* Pb4C3Ge [P3m1]: rev-vdW-DF2 E_form 1.3 eV atom⁻¹
* sodium bismuth titanate [I-42m]: DFT-PBEsol V/N 11 Å^3/atom
* NbCrCN [P3m1], +3% biaxial strain in the (11-20) plane: DFT-r2SCAN V/N 10 Å^3/atom
* LaMn3Ga2 [P6/mmm]: DFT-PBE V/N 17 Å^3/atom
* BiSbTe3, two-dimensional (2D) nanosheet, +0.5% in-plane biaxial strain: PET-MAD-S 1.6 (machine-learned potential) elastic strain energy 0.282 meV per atom, avg. in-plane σ_2D (tension > 0) 0.276 N/m
* KCaCO3F [P-6m2], +2% (0001) biaxial strain: DFT-r2SCAN (remark: doubtful) hole effective mass (harmonic mean over directions) 1.630 m_e
* alpha-quartz germanium dioxide [P3121]: DFT-PBE (remark: without LO-TO splitting) ω_max(Γ) 882 1/cm; vs expt.: highest zone-centre phonon = 960 cm⁻¹ (Raman)
* Au5Sb [R32], +1.6% (0001) biaxial strain: DFT-PBEsol V/N 18 Å^3/atom
* bismuth chromite [R32], ε_[0001] = -1%, uniaxial: PET-OMat-S (machine-learned potential) V/N 13 Å^3/atom; vs expt.: unstrained BiCrO3 (C2/c): volume = 11.78 Å³/atom (7 K, diffraction)
* CrTa3N4 [R-3m]: DFT-PBE crystallographic density D_x 13.07 g/cm³, average distance from each atom to its closest neighbor 2.167 Å, lattice constant a 3.089 Å, cell parameter along the c axis 30.01 Å, mean Ta-site bond distance (CN = 6) 2.201 Å
* Sr2RuTiO6 [P4/mmm], at p = 8 GPa: MACE-MPA-0 (machine-learned potential) V/N 12 Å^3/atom
* Hf2SnSiO8 [Pm]: HSE06@PBE theoretical band gap E_g 4.7 eV
* BaCa2Ti3O9 [Cmmm]: revPBE electron effective mass m* 0.58 m_e
* Zn2SSe [P-4m2]: DFT-PBEsol softest optical mode frequency at q = 0 (negative if unstable) 69.76 1/cm, ⟨ε_∞⟩ 6.713
* columbite titanium dioxide, ε_[001] = +0.5%, uniaxial: DFT (LDA) lattice constant a 4.495 Å, unit cell dimension b 5.440 Å, cell parameter along the c axis 4.878 Å, crystallographic density D_x 4.447 g/cm³, average distance from each atom to its closest neighbor 1.865 Å, minimum first-shell distance around O 1.865 Å; vs expt.: TiO2 (Pbcn): a = 4.531, b = 5.501, c = 4.906 Å (powder, on the paper's own axes); unstrained TiO2 (α-PbO2 type, orthorhombic, Pbcn): density = 4350 kg/m³, or 4.35 g/cm³ (theoretical (X-ray) density)
* PbSi4Ge5 [R3m]: PET-OMat-S (machine-learned potential) modulus of rigidity (Hill average) 32.78 GPa, Hill Young's modulus E_H 83.10 GPa, elastic tensor component C11 107.7 GPa, elastic tensor component C12 28.57 GPa, elastic tensor component C13 41.03 GPa, elastic tensor component C33 99.57 GPa